DFT results

cubic AuCuPt$_2$ [Fm$\bar{3}$m, #225]; PET-MAD-S 1.6 (machine-learned potential); average volume per atom: 15 Å3/atom
orthorhombic SnZnTa$_2$ [Pmmm, #47], +0.8% isotropic strain within the (001) plane; PET-OMAD-S (machine-learned potential); average volume per atom: 18 Å3/atom
trigonal SnVS$_4$ [P3m1, #156]; PBE+D3(BJ); average volume per atom: 20 Å3/atom
orthorhombic TiNbO$_4$ [Cmmm, #65]; SevenNet-l3i5 (machine-learned potential); average volume per atom: 11 Å3/atom
WMoN3F3 [Cm]; DFT (PBE); average volume per atom: 16 Å3/atom
CrMnTe2 [Imm2]; DFT (PBE); average volume per atom: 23 Å3/atom
Li3Pb [Fm-3m]; DFT (PBE); average volume per atom: 19 Å3/atom [expt.: volume 18.69 Å³/atom (diffraction)]
tetragonal Ruddlesden-Popper Hf$_2$Sr$_3$O$_7$, pressure: 1.5 GPa; DFT (r2SCAN); average volume per atom: 14 Å3/atom
orthorhombic Y$_3$GeN$_3$O$_2$ [Fmm2, #42]; DFT (PBEsol); average volume per atom: 12 Å3/atom
trigonal ZnHgSe$_2$ [P3m1, #156]; vdW-DF-cx; average volume per atom: 27 Å3/atom
trigonal Ti$_2$ZrN$_3$ [P$\bar{3}$m1, #164], +3% isotropic strain within the (10$\bar{1}$0) plane; PET-OMat-S (machine-learned potential); average volume per atom: 11 Å3/atom
trigonal SiSe$_2$ [P$\bar{3}$m1, #164]; DFT-LDA; average volume per atom: 21 Å3/atom [expt.: SiSe2 (Ibam): volume 28.25 Å³/atom (diffraction)]
monoclinic BaSb$_2$ [P2$_1$/m, #11]; DFT-LDA; average volume per atom: 33 Å3/atom
cubic Cr$_2$CaO$_4$ [Fd$\bar{3}$m, #227], ISPIN = 1; DFT (PBEsol); average volume per atom: 11 Å3/atom [expt.: Cr2CaO4 (Pmmn): volume 11.79 Å³/atom (diffraction)]
rhombohedral Zn$_4$CdSe$_5$ [R3m, #160]; MACE-MPA-0 (machine-learned potential); average volume per atom: 25 Å3/atom
orthorhombic SnTiO$_4$ [Pmn2$_1$, #31]; rigid-ion Morse (force field); average volume per atom: 11 Å3/atom
rhombohedral Al$_2$PSb [R3m, #160]; PET-MAD-S 1.6+D3(BJ) (machine-learned potential); average volume per atom: 24 Å3/atom
Co4GeSi [P-6m2]; CHGNet 0.3.0 (machine-learned potential); average volume per atom: 11 Å3/atom
orthorhombic Ti$_2$PbSrO$_6$ [Amm2, #38]; DFT (PBE); average volume per atom: 13 Å3/atom
orthorhombic Ag$_2$NiPd [Pmmm, #47], +1.6% isotropic strain within the (010) plane; DFT (PBE); average volume per atom: 16 Å3/atom
BCT-ZnO; DFT-LDA; average volume per atom: 12 Å3/atom [expt.: ZnO (P63mc): volume 11.90 Å³/atom (293 K, diffraction)]
tetragonal VK$_3$O$_4$ [I$\bar{4}$2m, #121]; PET-MAD-S 1.6 (machine-learned potential); average volume per atom: 20 Å3/atom [expt.: volume 17.82 Å³/atom (diffraction)]
half-Heusler NiYbSb; PET-OMat-S (machine-learned potential); average volume per atom: 21 Å3/atom [expt.: volume 20.23 Å³/atom (diffraction)]
L10 FeNi [P4/mmm, #123], uniaxial strain ε = -0.5% along [100]; EAM (force field); average volume per atom: 10 Å3/atom [expt.: unstrained FeNi (P4/mmm): volume 11.49 Å³/atom (diffraction)]
trigonal GaInN$_2$ [P3m1, #156]; DFT (PBEsol); average volume per atom: 13 Å3/atom
monoclinic B$_2$NAs [Pm, #6]; DFT (PBEsol); average volume per atom: 10 Å3/atom
rhombohedral ZrSrN$_2$ [R$\bar{3}$m, #166], -2.4% isotropic strain within the (0001) plane; DFT (PBE); average volume per atom: 14 Å3/atom
Hf2W2C3 [R-3m]; DFT (PBE); average volume per atom: 13 Å3/atom
tetragonal Ni$_3$PdCo$_3$Fe [P$\bar{4}$m2, #115], uniaxial strain ε = +1.2% along [001]; EAM (force field); average volume per atom: 12 Å3/atom
tetragonal ZnSc$_2$Si [P4/mmm, #123], pressure: 1.5 GPa; DFT (PBEsol); average volume per atom: 17 Å3/atom
orthorhombic Pt$_3$Cs$_2$S$_2$Se$_2$ [Fmm2, #42], uniaxial strain ε = -3% along [100]; DFT (PBEsol); average volume per atom: 27 Å3/atom
rhombohedral AlInSrO$_4$ [R3m, #160]; MACE-MPA-0 (machine-learned potential); average volume per atom: 14 Å3/atom